Simulation summary

According to ωB97X-D3(BJ), gaseous GaCl2(NMe3) (name: dichloro(trimethylamine)gallium) has a center–ligand internuclear distance R(Ga–Cl) of 2.203 Å, a distance between the gallium and nitrogen atoms of 2.119 Å, a chlorine–gallium–chlorine angle of 113 ° and a θ(Cl–Ga–N) of 99 °.
At the harmonic transition-state theory on RPBE//rev-vdW-DF2 level, the reaction MoO2Cl2* + Si* → MoO2Cl* + SiCl* on the Mo(321) surface shows a log10 of the forward rate constant in s⁻¹ at 200 °C, per site at unit coverages of 2.9, a log10 of the forward rate constant in s⁻¹ at 300 °C, per site at unit coverages of 4.7, a log10 of the forward rate constant in s⁻¹ at 400 °C, per site at unit coverages of 6.0 and a log10 of the backward rate constant in site⁻¹ s⁻¹ at 300 °C and unit coverages of 8.4.
At the rev-vdW-DF2//PBE0-D3(BJ) level, the gas-phase reaction Al(CH3CH2CH2CH2)(CH3)2 → AlH(CH3)2 + CH3CH2CHCH2 (remark: the same calculation in ωB97M-V missed its lab check) shows a reaction enthalpy at 298 K of 106.2 kJ/mol.
At the optB88-vdW//rev-vdW-DF2 level, the elementary step *SiH4 + *F → *SiH3 + *HF on the Si-terminated (011) surface of PtSi (b < a < c setting) (remark: the same calculation in rev-vdW-DF2 missed its lab check) shows an activation barrier from reactants adsorbed at infinite separation of 2.02 eV.
According to B2GP-PLYP-D3(BJ)//ωB97X-D3(BJ), the gas-phase dissociative electron attachment e⁻ + InMe(hfac) → InMe + hfac⁻ (hfac: hexafluoroacetylacetonato) (remark: not checked against measurements) has a thermodynamic threshold energy at 0 K of -1.29 eV.
According to ωB97M-V//ωB97X-D3(BJ), gaseous V(OiPr)2⁻ (triplet, anion of: diisopropoxovanadium) (remark: the singlet is spin-contaminated, so the true gap is probably about twice this) has a singlet–triplet splitting ΔEST (singlet minus triplet, no ZPE) of 0.45 eV.
At the PBEsol level, a Ca substitutional on Si in zinc-blende Ge0.5Si0.5 (ordered cell, q = 0, Ca relaxed off-site) (remark: rough, as its electronic state depends on the k-points; rough, as an atom is too loosely held to be harmonic; rough, as it relaxed to another structure than r2SCAN's; that move may be an artifact of one k-point; rough, as its distortion may be an artifact of one k-point; sensitive to a small gap between the defect's levels) shows a Ca–Ge stretching force constant for the nearest Ge among the neighbors of Ca and of its initial site of 4.2 eV/Å², a Ca–Ge stretching force constant for the 2nd to 3rd nearest Ge atoms among the neighbors of Ca and of its initial site of 3.1 eV/Å², a Ca–Ge bond-stretching force constant (4th closest Ge atom among the neighbours of Ca and of its original site) of 2.6 eV/Å² and a longitudinal force constant between Ca and each of the 2 nearest Si atoms neighboring it or its starting site of 1.1 eV/Å².
According to HISS, a substitutional Pd atom in silicon (total spin moment of 0 μB in the 0 charge state and 1 μB in the -1 charge state) (remark: the spin is unsure; such values missed their lab check) has a structural relaxation energy of the q = 0 state from the atomic positions of the q = -1 state of 0.17 eV, a Huang–Rhys factor for lattice relaxation after the charge-state change -1 → 0, evaluated in charge state 0 of 9.2, an effective phonon frequency ħΩ for charge state 0 in the 0/-1 configuration coordinate diagram of 18 meV, a structural relaxation energy of the q = -1 state from the atomic positions of the q = 0 state of 0.18 eV, a Huang–Rhys factor for lattice relaxation after the charge-state change 0 → -1, evaluated in charge state -1 of 13 and an effective phonon frequency ħΩ for charge state -1 in the 0/-1 configuration coordinate diagram of 13 meV.
At the DD-PBE0 level, interstitial H in amorphous Ga2O3 (mean over samples) (remark: a learned potential made the glass; not checked against measurements) shows an E_CBM − ε(+1/-1) for the lowest-energy site at each q (hydride only at q = -1) of 0.37 eV and an energy of the conduction band minimum relative to the (+1/-1) transition level, between each charge state's most favourable site of 0.51 eV.
Experimentally, CaZn11 (I41/amd) has a = 10.699, c = 6.83 Å (quoted from Pearson's crystal database). At the r2SCAN level, CaZn11 in I41/amd shows a unit-cell parameter a of 10.510 Å and a c-axis lattice parameter of 6.725 Å.
At the r2SCAN+rVV10 level, one Au atom on free-standing monolayer 1T-HfSe2 with one Se vacancy in the upper face (where it lands from above) shows a Bader charge of Au of -0.66 e and a shortest Au-Hf distance of 2.80 Å.
According to r2SCAN, wurtzite ZnO with Cd on 25% of the cation sites ((0001) film at +3% biaxial strain, one quasi-random Zn36Cd12O48 cell, single domain) (remark: not checked against measurements) has a piezoelectric constant e33 of 1.94 C/m², a piezoelectric constant e31 of -0.43 C/m², a piezoelectric constant e15 of -0.38 C/m² and a clamped-film piezoelectric coefficient e31,f of -1.92 C/m².
According to B3LYP-D4/C-PCM, the second transition state in the aqueous cleavage of the Ge-O bond of Ge(OH)3-OSiH3 (a cluster model of SiGe's oxide) by Cl⁻ (3 further explicit waters, etchant at 1 mol/L, associative path; at this point: Ge-O breaks) has a length of the Ge–O bond to the leaving group of 2.631 Å and an absolute value of the imaginary frequency of 94 1/cm.
According to DLPNO-CCSD(T)/CBS//B3LYP-D4 plus ωB97M-V/SMD solvation, aqueous-phase Si–Cl hydrolysis of Si(OH)3-Cl by H2O (model with 3 extra explicit waters, reacting associatively in pure water) (remark: this method missed its lab check) has an effective activation Gibbs energy at 25 °C (maximum rise above the lowest preceding minimum, reactants included) of 43.9 kJ/mol and a log10 of the pseudo-first-order Eyring rate constant per bond in s⁻¹ at 25 °C in pure water of 5.1.
At the PBE0-D3(BJ)//ωB97X-D3(BJ) level, the gas-phase dissociation nPr → CH3CH2CH + H (parent molecule: propyl radical) (remark: not checked against measurements; a ground state's spin is unsure) shows a bond dissociation energy (BDE) at 0 K of 4.50 eV.
According to LAK on r2SCAN geometries, an O atom (bonded to 2 Ga and 1 Zn; to 1 In, 2 Ga and 1 Zn without the defect; 2.58 Å from the defect) at an O vacancy holding one H (charge -1; as H on metal; the missing O was bonded to 2 In and 1 Ga; nearest metals Ga at 1.8 Å, In at 1.8 Å, In at 2.0 Å, Ga at 3.2 Å and Ga at 3.2 Å) in a-In–Ga–Zn–O with cation ratio In:Ga:Zn = 1:3:2 (remark: such values missed their lab check; a learned potential made the glass; it may ionize in a larger cell; metals trap two of the electrons, and in HSE06 such forms are almost never as stable as charge +1) has a C_Q(¹⁷O) of 5.35 MHz.
At the RPBE + transition-state theory with a kT/h prefactor level, intact Si–O bond near the amorphous HfO2/amorphous SiO2 interface (1.3 Å into the amorphous SiO2 from interface 1, total charge 0, reaction: Si-O + H2 → Si-H + H-O) (remark: one path at one site in one model; the products have a lower arrangement; not checked against measurements) shows a base-10 logarithm of the reverse rate constant (s⁻¹) including zero-point energy at 125 °C of 2.0 and a base-10 logarithm of the reverse rate constant (s⁻¹) including zero-point energy at 400 °C of 6.7.
At the rev-vdW-DF2//r2SCAN+rVV10 level, the reaction Hf* + 4 F* + 4 Hhfac(g) → Hf vacancy + Hf(hfac)4(g) + 4 HF(g) at a top Hf atom (originally bonded to 6 F) on HfF4 (amorphous) (cell area 1.39 nm²) (remark: r2SCAN+rVV10 missed its lab check on which materials etch; one site of one small amorphous model) shows an overall reaction energy per removed atom of 1.93 eV.
At the r2SCAN level, an O atom (bonded to 3 In; 2.79 Å from the defect) at an O vacancy holding two H (charge +2; as one H on metal and a hydroxyl; the missing O was bonded to 2 In and 2 Ga; nearest metals Ga at 2.0 Å, In at 2.2 Å, Ga at 2.2 Å, In at 2.7 Å and Ga at 3.4 Å) in amorphous indium gallium oxide with an atomic In:Ga ratio of 3:1 (remark: such values missed their lab check; a learned potential made the glass) shows a C_Q(¹⁷O) of 5.28 MHz and an asymmetry parameter η of the electric field gradient tensor of 0.37.
According to HSE06-D3(BJ)//r2SCAN+rVV10 with a ωB97M-V cluster correction, the etch step (*O)2SiF2 + HCl(g) → (*O)SiClF2 + *OH (HCl breaking the Si-O back bond) on α-quartz SiO2(0001) at a coverage of 9.7 F nm⁻² (in-plane cell area of 1.44 nm²) (remark: not checked against measurements) has an adsorption energy E_ads before reaction (negative = exothermic) of -0.20 eV and a reaction energy ΔEr (product relative to isolated reactants) of 0.62 eV.
At the HSE06 level, an O-vacancy defect near the Hf0.5Zr0.5O2(100) (orthorhombic)/SiO2 (amorphous) interface (z = 2.1 Å into a-SiO2 (z = 0 at interface 2), bonding neighbors: 2 Si) (remark: one site in one model; a metastable level; this method missed its lab check; includes rebonding) shows a vertical level above valence band of orthorhombic Hf0.5Zr0.5O2 (charge +1 to 0) of 2.63 eV, a relaxation energy after the vertical transition from charge +1 to 0 of 2.07 eV and a configuration coordinate displacement ΔQ for the +1/0 transition of 3.2 amu^½ Å.
At the r2SCAN + harmonic transition-state theory level, Cl migration by the interstitial mechanism in CuAl2 in I4/mcm (in the fastest direction, along [001], under 1 bar of Cl2, as if the solution stayed dilute and no compound formed) (remark: not checked against measurements) shows a log10 permeability in atoms/(m·s) at 100 °C of -14.5, a log10 permeability in atoms/(m·s) at 400 °C of -0.2 and a log10 permeability in atoms/(m·s) at 800 °C of 6.5.
According to HSE06 on r2SCAN geometries, the 4H polytype of SiC (P6₃mc) with antimony substituted for 2.08% of its carbon atoms (1.0×10²¹ dopants per cm³) (periodic supercell, dopant charge state q = 0, h site next to 4 Si, undoped r2SCAN cell parameters, site point group 3m, SOC not included) (remark: not checked against measurements; another form is close in energy, and other methods may prefer it) has a doping-induced shift of the lowest level of the split conduction band edge of -0.570 eV, a spectral weight of the lowest level formed by splitting of the conduction band edge Ec of 21 %, a change in energy on doping of the second-lowest level arising from the conduction band edge splitting of -0.105 eV, a Bloch spectral weight of the next-to-lowest level of the split CB edge of 10 %, a doping-induced shift of the third-lowest sublevel of the split conduction band edge of 0.007 eV and a spectral weight of the third-lowest level into which the conduction band edge splits of 66 %.
According to r2SCAN, a Ni interstitial in gallium nitride (minimum-energy configuration at every charge state) (remark: not checked against measurements) has a P_min (q = 0), lowest principal value of the elastic dipole tensor Pij (P > 0 for expansion) of 14.2 eV, an intermediate principal elastic dipole component, charge 0 (sign convention: positive = expansive) of 15.3 eV and an elastic dipole tensor, max. principal value (q = 0, > 0 for expansion) of 19.3 eV.
According to CCSD(T)//ωB97X-D3(BJ), the splitting of a free SiFClBrI molecule into neutral SiFClI and Br fragments (remark: not checked against measurements) has a bond dissociation energy (BDE) at 0 K of 3.90 eV.
At the LAK on r2SCAN geometries level, an In atom (bonded to 5 O; to 6 O without the defect; 3.70 Å from the defect) at interstitial H (charge -1; as a hydroxyl; nearest metals Ga at 2.2 Å, Zn at 2.3 Å, Ga at 2.7 Å, Ga at 2.7 Å and In at 3.0 Å) in InGaZnO4 in the amorphous state (remark: such values missed their lab check, which had only other elements; a learned potential made the glass; metals trap two of the electrons, and in HSE06 such forms are almost never as stable as charge +1) shows an indium-115 quadrupolar coupling C_Q of 264 MHz.
According to r2SCAN+rVV10//rev-vdW-DF2, SiH2N(CH3)2* decomposition to N(CH3)2* + SiH2* on an Ni-terminated δ-Ni2Si(100) slab with axes labelled so that b < a < c (remark: the same calculation in rev-vdW-DF2 missed its lab check) has an intrinsic activation energy of the surface step, from the adsorbed reactant of 1.33 eV.
According to HSE06, interstitial Pd inside the layer in free-standing monolayer 2H-WSe2 (remark: the same atoms are lower as another defect; such sites, shapes and spins missed their lab check) has a N_↑ − N_↓ (q = 0) of 0.0 μB, a nearest-neighbor Pd–Se distance in charge state 0 of 2.31 Å, a Bader charge of the Pd atom in charge state 0 of -0.19 e, a N_↑ − N_↓ (q = -1) of 1 μB, a nearest-neighbor Pd–Se distance in charge state -1 of 2.36 Å and a Bader charge of the Pd atom in charge state -1 of -0.24 e.
According to r2SCAN, hydrogen interstitial (H_i) in a-In-Ga-Zn-O with In:Ga:Zn = 1:1:2 (charge +1 (hydroxyl), O–Ga bond length 1.94 Å, O–Zn 2.05 and 2.21 Å, H to next O 1.76 Å) (remark: a learned potential made the glass; this method's wavenumbers just missed their lab check) has a harmonic O-H stretching frequency of 3084 1/cm, a d(O–H) of 0.998 Å and a Bader charge of H of 0.62 e.
According to r2SCAN with semicore states, an In atom (bonded to 6 O at 2.07 to 2.23 Å) in amorphous indium gallium oxide with an atomic In:Ga ratio of 2:1 (no defects, quench #2) (remark: such values missed their lab check, which had only other elements; a learned potential made the glass; the sign means little, as η is near 1) has an indium-115 quadrupolar coupling C_Q of 176 MHz.
According to HSE06 on r2SCAN geometries, an O atom (bonded to 3 In and 1 Zn at 1.95 to 2.21 Å) in a-In–Ga–Zn–O with cation ratio In:Ga:Zn = 5:1:3 (no defects, quench #1) (remark: such values missed their lab check; a learned potential made the glass; the sign means little, as η is near 1) has a C_Q(¹⁷O) of -1.89 MHz.
At the HSE06 level, an Cr atom at an interstitial site inside a suspended 2H-MoS2 monolayer (remark: the same atoms are lower as another defect; a hybrid suits the metal reservoir poorly; not checked against measurements) shows a formation enthalpy of the neutral defect with respect to bcc Cr of 4.48 eV.